First-principles data

Co$_{4}$Cu$_{3}$Al$_{7}$ [P3m1] / PBE / net spin moment 0.2 μ_B/atom
barium magnesium niobate [P-3m1] / r²SCAN / length of lattice vector a 5.782 Å / unit-cell parameter c 7.096 Å / volumetric mass density 6.192 g/cm^3 / average nearest-neighbor distance 2.165 Å / shortest bond length from O to its first coordination sphere 1.925 Å / first-shell O bond distance (max.) 2.117 Å [measured: a = 5.776, c = 7.089 Å (hexagonal perovskite, ceramic, 298 K), density 6.211 g/cm³ (perovskite, theoretical density from lattice constants)]
MnBr2, sheet / LDA (remark: not the ground state) / electron affinity (EA) 4.7 eV
YFeTe$_{3}$ [Pm-3m] / PET-OMat-S (machine-learned potential) / formation enthalpy -0.1 eV/atom
zirconium titanate [P-4m2], under an applied pressure of 20 GPa / HSE06 / calculated band-gap energy 4.0 eV [measured: ZrTiO4 (alloy, Pbcn) at ambient pressure: band gap 3.65 eV (diffuse reflectance at room temperature)]
NaLaSn$_{2}$O$_{6}$ [Fm-3m], under an applied pressure of 7.5 GPa / r²SCAN / cell volume per atom 13 Å³ per atom
LiAg$_{2}$Ge [Fm-3m] / MACE-MPA-0 (machine-learned potential) / cell volume per atom 17 Å³ per atom [measured: volume 15.82 Å³/atom (diffraction)]
Y6ZnInC2 [P4/mmm] / PBE / calculated band-gap energy 0.0 eV